Compound & Symmetry & System & Functional & Remark & Volume per atom [Å^3/atom] & lab value \\
\hline
La2Ru3Pd4 & No. 69 & - & r²SCAN & - & 18.3 & - \\
oxygen & No. 92 & external pressure of 6 GPa & rVV10 & - & 12.1 & - \\
Co2Ni2PtAl5 & No. 10 & - & r²SCAN & - & 12.1 & - \\
As5P3 & No. 1 & P1 ordering, 42% unlike pairs & r2SCAN+D3(BJ) & - & 22.0 & - \\
Y9Al3SO2 & No. 164 & uniaxially strained by +0.75% along [0001] & PET-OMat-S (machine-learned potential) & - & 23.1 & - \\
Cs2ScI5 & No. 123 & uniaxially strained by +0.75% along [001] & PET-OMat-S (machine-learned potential) & - & 52.9 & - \\
3R-ScCuO2 & - & +3% equibiaxial strain in (0001) & r2SCAN-L & - & 13.4 & unstrained ScCuO2 (R-3m): volume = 12.75 Å³/atom (diffraction) \\
ZrHf4Co & No. 123 & uniaxially strained by +1.2% along [001] & r²SCAN & - & 20.1 & - \\
Ta4W & No. 87 & - & WC & - & 17.3 & - \\
AuCuSnTe3 & No. 11 & - & SOGGA & - & 24.6 & - \\
In4CuO7 & No. 12 & - & GGA-PBEsol & - & 13.6 & - \\
MnFe5In4 & No. 123 & - & LDA & - & 13.8 & - \\
Nb2MnIr2NiAl2 & No. 115 & - & HSE & - & 14.1 & - \\
hafnium silicate & No. 65 & +1.2% equibiaxial strain in (010) & HSE & - & 10.3 & unstrained HfSiO4 (I41/amd): volume = 10.73 Å³/atom (diffraction) \\
L12 Fe3Ge & - & - & SCAN+rVV10 & - & 12.0 & Fe3Ge (P63/mmc): volume = 12.21 Å³/atom (diffraction) \\
Mo3Rh4Ni & Cmm2 & - & OFR2 & - & 13.9 & - \\
LiS2 & Pa-3 & - & LDA & - & 16.8 & - \\
LiSe2 & No. 205 & - & HSE & - & 21.5 & - \\
CoSb2-type iridium pernitride & - & - & GGA-PBEsol & - & 9.0 & - \\
HgVS2 & No. 26 & antiferromagnetic order between adjacent (100) planes & rVV10 & - & 20.5 & - \\
Sc5Ag4Al & P4/mmm & +0.75% biaxial strain in the (100) plane & HSE & - & 20.2 & - \\
Ti4ZrC4 & I4/m & - & N12 & - & 11.4 & - \\
In2Al3PAs4 & No. 44 & +1% equibiaxial strain in (001) & WC & - & 25.0 & - \\
MnB4 & Immm & - & r²SCAN & - & 7.3 & MnB4 (C2/m): volume = 7.33 Å³/atom (diffraction) \\
scheelite-type strontium molybdate & No. 88 & external pressure of 4 GPa & GGA-PBEsol & - & 13.7 & SrMoO4 (I41/a) at ambient pressure: volume = 14.59 Å³/atom (diffraction) \\
BaMnAs2 & No. 139 & external pressure of 1.5 GPa & SevenNet-0 (machine-learned potential) & - & 23.8 & - \\
In6WO12 & No. 148 & uniaxially strained by +3.6% along [0001] & TPSS & - & 12.8 & unstrained In6WO12 (R-3): volume = 12.19 Å³/atom (diffraction) \\
Cu2ZnGeS2Se2 & No. 42 & - & r²SCAN & - & 20.1 & - \\
half-Heusler TiPtSn & F-43m & - & GGA-PBEsol & - & 19.4 & volume = 19.48 Å³/atom (diffraction) \\
η2-AlCu & No. 12 & +2.25% equibiaxial strain in (001) & BLYP & - & 15.1 & unstrained AlCu (C2/m): volume = 14.03 Å³/atom (diffraction) \\
AsS2 & C2/m & - & PET-OMAD-S+D3(BJ) (machine-learned potential) & doubtful: it relaxed to a cell whose proportions differ from the given one's by over 8% & 20.5 & - \\
C18H15IF3NO & No. 1 & - & rVV10 & doubtful: the cell isn't fully relaxed & 10.5 & - \\